DFT results

Q: What does HSE06 hybrid DFT give for orthorhombic Pb<sub>2</sub>SnTiO<sub>6</sub> (Imm2, #44)?
A: The computed lowest direct bandgap is 3.854 eV.

Task: estimate the PBEsol0 result for perovskite NaMgF<sub>3</sub> (Pnma, #62).
Answer: computed lowest direct bandgap 10.02 eV

Q: What does HSE06@PBE give for GaAlN2 (P3m1) (+3.6% uniaxial strain along [1-100])?
A: The computed lowest direct bandgap is 3.627 eV.

Q: What does r²SCAN+D3(BJ) give for W2Mo2S7Se (P3m1) (at 0.5 GPa)?
A: The computed lowest direct bandgap is 1.240 eV.

Q: What does HSE06@PBE give for KLaZr2O6 (Pmma) (+1.5% biaxial strain in the (001) plane)?
A: The computed lowest direct bandgap is 5.268 eV.

Task: estimate the HSE06@PBE result for Pb2HfSnO6 (P4/m).
Answer: computed lowest direct bandgap 3.447 eV

Task: estimate the HSE03 result for α-Ga<sub>2</sub>O<sub>3</sub>.
Answer: computed lowest direct bandgap 4.049 eV
As measured, it has a smallest direct gap of 5.32 eV (corundum).

Task: estimate the GW (G₀W₀@PBE) result for wurtzite AlAs (P6<sub>3</sub>mc, #186) (-1% biaxial strain in the (10-10) plane).
Answer: computed lowest direct bandgap 2.477 eV
Experiment gives unstrained AlAs (zinc blende, F-43m) a smallest direct gap of 3.03 eV (300 K).

Q: What does DFT (PBE) give for β-Cu<sub>2</sub>HgI<sub>4</sub> (I-42m, #121) (+2.4% uniaxial strain along [110], other dimensions held)?
A: The computed lowest direct bandgap is 0.571 eV.
Measurements on Cu2HgI4 (I-42m) find a band gap of 1.96 eV (film, optical measurement).

Q: What does DFT (PBEsol) give for monoclinic GeSi<sub>2</sub>N<sub>4</sub> (Pm, #6) (+3% uniaxial strain along [100])?
A: The computed lowest direct bandgap is 3.579 eV.

Q: What does HSE06 hybrid DFT give for rhombohedral ZnHfO<sub>3</sub> (R3c, #161)?
A: The computed lowest direct bandgap is 5.403 eV.

Q: What does HSE06 hybrid DFT give for rhombohedral CdGeSTe (R3m, #160)?
A: The computed lowest direct bandgap is 1.186 eV.

Task: estimate the HSE06@PBE result for Sr2HfSnO6 (I4/m) (-1.5% biaxial strain in the (001) plane).
Answer: computed lowest direct bandgap 6.237 eV

Task: estimate the DFT (PBE) result for orthorhombic NaBiTi<sub>2</sub>O<sub>6</sub> (Cmm2, #35) (at 4 GPa).
Answer: computed lowest direct bandgap 2.473 eV
In the lab, Na0.5Bi0.5TiO3 (alloy, R3c) at ambient pressure shows an optical gap of 3.03 eV (ceramic, direct-gap Tauc plot, UV-visible Tauc plot).

Task: estimate the HSE06 hybrid DFT result for NaLi2CuHfSe4 (P-42m).
Answer: computed lowest direct bandgap 3.612 eV

Task: estimate the PBE+D3 result for rhombohedral Cs<sub>4</sub>SnGeBr<sub>12</sub> (R-3m, #166).
Answer: computed lowest direct bandgap 1.016 eV

Q: What does B3LYP give for tetragonal Cu<sub>2</sub>CN<sub>2</sub> (I4/mmm, #139) (-2.25% biaxial strain in the (100) plane)?
A: The computed lowest direct bandgap is 3.175 eV.

Task: estimate the SCAN result for Ga2AlSbAs2 (Cm) (-2% biaxial strain in the (001) plane).
Answer: computed lowest direct bandgap 0.807 eV

Task: estimate the HSE06@PBE result for α-BiI (C2/m).
Answer: computed lowest direct bandgap 0.958 eV
Measurements on BiI (C2/m) find a band gap of 0.17 eV (roughly, a direct gap, at 80 K, by angle-resolved photoemission, on a single crystal).

Task: estimate the DFT-LDA result for tetragonal GaAlSb<sub>2</sub> (P-4m2, #115) (+3% uniaxial strain along [110], other dimensions held).
Answer: computed lowest direct bandgap 0.378 eV

Q: What does DFT (PBEsol) give for SnLa2TiO6 (R-3)?
A: The computed lowest direct bandgap is 1.363 eV.

Task: estimate the DFT (PBE) result for monoclinic TiSiO<sub>4</sub> (P2, #3) (+3.6% biaxial strain in the (001) plane, other dimensions held).
Answer: computed lowest direct bandgap 3.492 eV

Task: estimate the HSE06@PBE result for rhombohedral LiNbO<sub>3</sub> (R3m, #160).
Answer: computed lowest direct bandgap 5.554 eV
Experiment gives LiNbO3 (R3c) a smallest direct gap of 4.3 eV (single crystal, 298 K, direct transition).

Task: estimate the revTPSS result for monoclinic Sn<sub>4</sub>S<sub>2</sub>SeTe (Pm, #6).
Answer: computed lowest direct bandgap 0.838 eV

Task: estimate the DFT (PBE) result for an atomically thin sheet of BiSb<sub>3</sub>Te<sub>6</sub> (+1% biaxial strain in its plane).
Answer: computed lowest direct bandgap 0.944 eV

Task: estimate the LAK result for tetragonal Ca<sub>2</sub>TiSiO<sub>6</sub> (P4/mmm, #123).
Answer: computed lowest direct bandgap 3.082 eV

Task: estimate the DFT (PBE) result for rhombohedral Ge<sub>2</sub>STe (R3m, #160) (+1% biaxial strain in the (10-10) plane).
Answer: computed lowest direct bandgap 0.593 eV

Task: estimate the HSE06@PBE result for tetragonal HfO<sub>2</sub> (P4<sub>2</sub>/nmc, #137) (at 2 GPa).
Answer: computed lowest direct bandgap 6.552 eV
Experiment gives HfO2 (monoclinic, P21/c) at ambient pressure a smallest direct gap of 5.61 eV (powder, 300 K, diffuse reflectance).

Task: estimate the HSE06@PBE result for monoclinic Si<sub>3</sub>Ge<sub>3</sub>N<sub>8</sub> (Pm, #6).
Answer: computed lowest direct bandgap 4.742 eV

Q: What does HSE06 hybrid DFT give for orthorhombic CsLuTi<sub>2</sub>O<sub>6</sub> (Amm2, #38) (at 6 GPa)?
A: The computed lowest direct bandgap is 4.283 eV.

Q: What does HSE03 give for tetragonal BaSr<sub>2</sub>Ti<sub>3</sub>O<sub>9</sub> (P4/mmm, #123)?
A: The computed lowest direct bandgap is 3.186 eV.

Task: estimate the HSE06@PBE result for rhombohedral Sn<sub>3</sub>Ge<sub>3</sub>N<sub>8</sub> (R3, #146) (-0.8% biaxial strain in the (0001) plane).
Answer: computed lowest direct bandgap 1.978 eV